Simulation summary

ordered GaP0.25As0.75 (Pm, No. 6), at 1 GPa; DFT-PBEsol; lattice constant a: 6.481 Å; lattice constant b: 3.933 Å; lattice constant c: 6.807 Å; density: 5.117 g/cm³; mean distance to the nearest neighbour: 2.393 Å; shortest distance from As to its first shell of neighbours: 2.419 Å
TaScC2 (R-3m, No. 166); DFT-PBEsol; lattice constant a: 3.170 Å; lattice constant c: 15.77 Å; density: 9.074 g/cm³; mean distance to the nearest neighbour: 2.232 Å; shortest distance from Ta to its first shell of neighbours: 2.210 Å; longest distance from Ta to its first shell of neighbours: 2.210 Å
AgGaSeS (I212121), -3% biaxial strain in the (001) plane; DFT-r2SCAN; lattice constant a: 5.585 Å; lattice constant b: 5.802 Å; lattice constant c: 11.18 Å; density: 5.293 g/cm³; mean distance to the nearest neighbour: 2.374 Å; shortest distance from S to its first shell of neighbours: 2.296 Å
SnO2 (P63mc); PBE+D3(BJ); lattice constant a: 3.232 Å; lattice constant c: 8.804 Å; density: 6.285 g/cm³; mean distance to the nearest neighbour: 2.117 Å; shortest distance from Sn to its first shell of neighbours: 2.115 Å; longest distance from Sn to its first shell of neighbours: 2.121 Å [experimental value: SnO2 (tetragonal, hexagonal or orthorhombic): density 6.95 g/cm³]
ordered Al0.5In0.5As (P-3m1, No. 164); rVV10; lattice constant a: 4.029 Å; lattice constant c: 15.03 Å; density: 4.585 g/cm³; mean distance to the nearest neighbour: 2.625 Å; shortest distance from Al to its first shell of neighbours: 2.433 Å; longest distance from Al to its first shell of neighbours: 2.433 Å
α-germanium telluride; DFT-PBEsol; lattice constant a: 4.163 Å; lattice constant c: 10.47 Å; density: 6.350 g/cm³; mean distance to the nearest neighbour: 2.833 Å; shortest distance from Ge to its first shell of neighbours: 2.833 Å; longest distance from Ge to its first shell of neighbours: 3.120 Å [experimental value: a = 4.16, c = 10.677 Å (powder XRD), density 6.2 g/cm³]
PtK2C2 (P-3m1, No. 164); DFT-r2SCAN; lattice constant a: 5.134 Å; lattice constant c: 5.198 Å; density: 4.161 g/cm³; mean distance to the nearest neighbour: 2.103 Å; shortest distance from K to its first shell of neighbours: 3.009 Å; longest distance from K to its first shell of neighbours: 3.009 Å [experimental value: a = 5.094, c = 5.227 Å (4 K, neutron powder diffraction)]
CuMnO2 (P4/mmm); DFT-PBE; lattice constant a: 2.907 Å; lattice constant c: 4.984 Å; density: 5.934 g/cm³; mean distance to the nearest neighbour: 2.055 Å [experimental value: CuMnO2 (crednerite, C2/m): density 5.46 g/cm³ (calculated from X-ray cell)]
ordered Ge0.75Si0.25O2 (C2/m, No. 12); DFT-PBE; lattice constant a: 8.825 Å; lattice constant b: 5.712 Å; lattice constant c: 4.428 Å; density: 5.565 g/cm³; mean distance to the nearest neighbour: 1.842 Å; β of the conventional cell: 90.22 °
WNbS4 (Cm, No. 8), +0.8% [001] uniaxial strain; PBE+D3(BJ); lattice constant a: 11.91 Å; lattice constant b: 3.226 Å; lattice constant c: 5.656 Å; density: 6.270 g/cm³; mean distance to the nearest neighbour: 2.420 Å; shortest distance from W to its first shell of neighbours: 2.412 Å
marshite (copper(I) iodide), -1.5% equibiaxial strain in (111); DFT-PBEsol; lattice constant a: 5.909 Å; density: 6.134 g/cm³; mean distance to the nearest neighbour: 2.559 Å; shortest distance from I to its first shell of neighbours: 2.559 Å; longest distance from I to its first shell of neighbours: 2.561 Å; strain normal to the (111) plane: 1.278 % [experimental value: unstrained CuI (marshite, γ, sphalerite type, F-43m): density 5.68 g/cm³; unstrained CuI (zincblende (B3), F-43m): a = 6.04 Å (298 K)]
PtCo3Si4 (R3, No. 146); DFT-PBEsol; lattice constant a: 6.350 Å; lattice constant c: 7.883 Å; density: 8.764 g/cm³; mean distance to the nearest neighbour: 2.342 Å
Ba2ZrTiS6 (P-3m1); DFT-PBEsol; lattice constant a: 6.709 Å; lattice constant c: 5.968 Å; density: 4.327 g/cm³; mean distance to the nearest neighbour: 2.625 Å
MgH2MoO5 (P-1, No. 2), +2% [001] uniaxial strain; DFT-PBE; lattice constant a: 5.731 Å; lattice constant b: 5.838 Å; lattice constant c: 7.138 Å; density: 3.013 g/cm³; mean distance to the nearest neighbour: 1.544 Å; shortest distance from Mg to its first shell of neighbours: 2.078 Å [experimental value: MgH2MoO5 (P-1): a = 5.662, b = 5.861, c = 6.869 Å (diffraction, on the paper's own axes)]
TlBiSe2 (R-3m), at 3 GPa; DFT-r2SCAN; lattice constant a: 4.201 Å; lattice constant c: 22.20 Å; density: 8.389 g/cm³; mean distance to the nearest neighbour: 2.994 Å; shortest distance from Se to its first shell of neighbours: 2.933 Å; longest distance from Se to its first shell of neighbours: 3.176 Å [experimental value: TlBiSe2 (rhombohedral, R-3m) at ambient pressure: a = 4.24, c = 22.33 Å (hexagonal axes)]
TaBiSe4 (P-6m2, No. 187), +3% equibiaxial strain in (0001); PBE+D3(BJ); lattice constant a: 3.662 Å; lattice constant c: 12.85 Å; density: 7.855 g/cm³; mean distance to the nearest neighbour: 2.768 Å; shortest distance from Se to its first shell of neighbours: 2.655 Å; longest distance from Se to its first shell of neighbours: 2.882 Å